DFT results

Compound; Symmetry; System; lab value; Method; Remark; Result
Ta2Ti3C2N3; P-6m2; -; -; DFT-r2SCAN; -; atomic volume 10.6 Å^3/atom
ScZnPO; R-3m, rhombohedral; -; -; DFT (LDA); -; hole conductivity effective mass (directional harmonic mean) 0.295 m_0
Ag2Au2SnPbO4; C2, monoclinic; -; -; SevenNet-l3i5 (machine-learned potential); -; ΔE_f -0.54 eV/atom
Cu3AsTe4; P-43m, cubic; under 0.5 GPa; -; DFT-r2SCAN; -; atomic volume 26.3 Å^3/atom
CsYTeSe; R3m; -; -; evGW0@PBEsol; -; calculated band gap 2.61 eV
BaSrPCl; R3m; -; -; SG4; -; atomic volume 31.6 Å^3/atom
HfTiMoCu; P4mm; -; -; DFT-r2SCAN; -; atomic volume 16.3 Å^3/atom
TiCuAl2; Fm-3m; -; -; DFT-PBEsol; without LO-TO splitting; ω_max(Γ) 332 cm-1
Ti3Te; Cmcm, orthorhombic; -; -; DFT-HSE06; without LO-TO splitting; ω_max(Γ) 300 cm-1
InGa3PSb3; P3m1; -2% uniaxial strain along [1-100]; -; DFT-r2SCAN; -; "density of electronic states g(E) within roughly 0.2 eV on either side of the Fermi level 0.065 states/eV per atom; strain energy 2.766 meV/atom; uniaxial stress (+ tensile, − compressive) -1.584 GPa"
4H-Ge; P63/mmc; +2.4% biaxial strain in the (11-20) plane; unstrained Ge (Fd-3m): volume 22.64 Å³/atom (298 K, diffraction); DFT-r2SCAN; -; atomic volume 23.7 Å^3/atom
TaZn2Si; P4/mmm, tetragonal; -; -; DFT (LDA); -; "density of electronic states g(E) within roughly 0.2 eV on either side of the Fermi level 0.472 states/eV per atom; mean Fermi speed 5.918 10⁵ m/s"